Calculated properties

Q: What does DFT-PBE give for rhombohedral ScIn3O6 in R3?
A: The average volume per atom is 13.0 Å^3/atom.

Q: What does AM05 give for cubic CuRu in Pm-3m?
A: The average volume per atom is 12.3 Å^3/atom.

Task: estimate the r²SCAN+D3(BJ)-ATM result for monoclinic ZrSiO4 in P2/c.
Answer: average volume per atom 11.1 Å^3/atom
In experiments on ZrSiO4 (I41/amd), the volume is 10.99 Å³/atom (diffraction).

Q: What does SevenNet-l3i5+D3(BJ) (machine-learned potential) give for Na3LiS4 in P-3m1 (-1.2% biaxial strain in the (0001) plane)?
A: The average volume per atom is 19.1 Å^3/atom.

Task: estimate the DFT-PBEsol result for hexagonal HfMoN2 in P-6m2 (+0.8% uniaxial strain along [1-100]).
Answer: average volume per atom 12.4 Å^3/atom

Q: What does EAM (force field) give for D023 ZrAl3 in I4/mmm?
A: The average volume per atom is 18.5 Å^3/atom.
Experiment gives ZrAl3 (I4/mmm) a volume of 17.28 Å³/atom (diffraction).

Task: estimate the revPBE result for cubic perovskite AgNbO3.
Answer: average volume per atom 12.9 Å^3/atom
Experimentally, AgNbO3 (Pbcm) has a volume of 12.15 Å³/atom (292 K, diffraction).

Task: estimate the PBE+D3(BJ)-ATM result for ZrPtS4 in P2/m (-0.8% biaxial strain in the (100) plane).
Answer: average volume per atom 19.8 Å^3/atom

Task: estimate the MACE-MPA-0 (machine-learned potential) result for LiPd2Sn in Fm-3m.
Answer: average volume per atom 16.0 Å^3/atom
In experiments on it, the volume is 15.36 Å³/atom (diffraction).

Q: What does DFT (r2SCAN) give for orthorhombic Hf3Ni2Si3 in Cmcm (+1% biaxial strain in the (001) plane)?
A: The average volume per atom is 15.3 Å^3/atom.
In the lab, unstrained Hf3Ni2Si3 (Cmcm) shows a volume of 15.35 Å³/atom (diffraction).

Q: What does LDA+U+SOC give for cubic Ba2ZrTiO6 in Fm-3m (-0.8% biaxial strain in the (110) plane)?
A: The average volume per atom is 13.1 Å^3/atom.

Task: estimate the CHGNet 0.3.0 (machine-learned potential) result for tetragonal ScTaPd6 in P4/mmm (+4.5% uniaxial strain along [001]).
Answer: average volume per atom 16.0 Å^3/atom

Task: estimate the WC result for trigonal PbZnSSe in P3m1 (at 4 GPa).
Answer: average volume per atom 25.9 Å^3/atom

Q: What does EAM (force field) give for hcp Ag in P6_3/mmc?
A: The average volume per atom is 17.2 Å^3/atom.
Experiment gives it a volume of 17.81 Å³/atom (diffraction).

Q: What does MACE-MPA-0 (machine-learned potential) give for cubic ZrOSe in F-43m?
A: The average volume per atom is 18.4 Å^3/atom.

Task: estimate the DFT-PBEsol result for trigonal Ga3N2Sb in P3m1.
Answer: average volume per atom 15.7 Å^3/atom

Q: What does DFT (r2SCAN) give for tetragonal BaAl2PbO6 in P4/mmm (at 1.5 GPa)?
A: The average volume per atom is 11.0 Å^3/atom.

Q: What does PBE+D3(BJ) give for HfPtS2Se2 in P3m1?
A: The average volume per atom is 21.7 Å^3/atom.

Q: What does ADP (force field) give for monoclinic ZrNb5 in P2/m (+1.5% uniaxial strain along [010])?
A: The average volume per atom is 18.6 Å^3/atom.

Task: estimate the DFT-PBE result for A15 Ti3Pt.
Answer: average volume per atom 16.0 Å^3/atom
In experiments on it, the volume is 15.91 Å³/atom (diffraction).

Q: What does DFT-PBE give for hexagonal WTiC2 in P-6m2?
A: The average volume per atom is 12.0 Å^3/atom.

Q: What does SevenNet-0 (machine-learned potential) give for CaIrO3-type Ga2O3 in Cmcm?
A: The average volume per atom is 9.6 Å^3/atom.
Experiment gives Ga2O3 (C2/m) a volume of 10.44 Å³/atom (273 K, diffraction).

Q: What does DFT-PBE give for orthorhombic Pb2ZrGeO6 in Amm2 (-2.4% biaxial strain in the (100) plane)?
A: The average volume per atom is 13.8 Å^3/atom.

Task: estimate the DFT (r2SCAN) result for Si3GeSn2 in Imm2 (+1% biaxial strain in the (001) plane).
Answer: average volume per atom 25.3 Å^3/atom